When β-BiI (space group C2/m) (+3.6% biaxial strain in the (100) plane) is calculated with HSE06@PBE, the calculated direct band gap is 0.732 eV. Experiment gives BiI (C2/m) a band gap of 0.12 eV (at 316 K, by angle-resolved photoemission, on a single crystal).
When ordered Hf0.5Zr2.5Ti2Si3 (space group Amm2) (+2% (001) biaxial strain) is calculated with PBE, the density of states within about 0.4 eV of the Fermi energy is 0.642 states/eV per atom, the E(ε) − E(0) is 10.83 meV/atom and the average in-plane stress (tensile positive) is 5.215 GPa.